Task: estimate the optB88-vdW result for Sb substituting for Ta in θ-TaN [P-6m2] (1 in 18).
Answer: average DOS within approximately ±0.4 eV of the Fermi level 0.060 states/eV per atom

Q: What does HSE06+D3(BJ) give for the neutral V(P) defect (site 1 of 2) in Al₂AsP [#115] (simulation box of 24 atoms)?
A: The computed largest eigenvalue gap in the neighborhood of the Fermi level is 1.150 eV and the computed occupied-unoccupied gap is 0.000 eV.

Task: estimate the DFT (PBE) result for Al₂InO₆Sc [#146].
Answer: InAlO₃–ScAlO₃ mixing energy (R32 endmembers as reference) 0.054 meV/atom

Task: estimate the HSE06@PBE result for the (010) face of M'-type O₄TaY (film thickness 16.3 Å).
Answer: computed minimum direct energy gap 6.179 eV
As measured, bulk O4TaY (C2/c) has a band gap of 5.0 eV (transmittance).